DFT results

crystal & space group & case & lab value & functional & result \\
\hline
Cu2ZnSiO4 & C2/m & (010) surface, 4.2 Å film & - & GGA-PBEsol & electron affinity 4.57 eV \\
Y6NiIn2 & P-62m & Lu substituting for Y (14-fold site), 1 in 18 & - & BLYP & density of states within about 0.4 eV of the Fermi level 1.347 states/eV per atom \\
NbGaF$_{6}$ & Fm$\bar{3}$m, #225 & (001) surface, 4.5 Å slab & - & DFT-LDA & calculated band gap 3.96 eV \\
Zr3RhCo2Ga3 & P-62m & (10-10) surface, 12.0 Å film & - & GGA-PBEsol & surface energy 2.28 J/m² \\
Pb$_{4}$Sn$_{4}$S$_{4}$TeSe$_{3}$ & Cm, #8 & - & - & GGA-PBEsol & volume 26.4 Å³ per atom \\
beta-lead dioxide & - & - & volume 13.87 Å³/atom (diffraction) & GGA-PBEsol & volume 14.1 Å³ per atom \\
MnAu$_{2}$Zn & Fm$\bar{3}$m, #225 & - & - & PBEsol+DMFT & calculated band gap 0.00 eV \\
Sn$_{2}$S$_{3}$Se & - & antimony substituting for selenium ($\mathrm{Sb_{Se}}$) in a sheet, 1 of 6 replaced & - & GGA-PBEsol & substitution energy 2.03 eV \\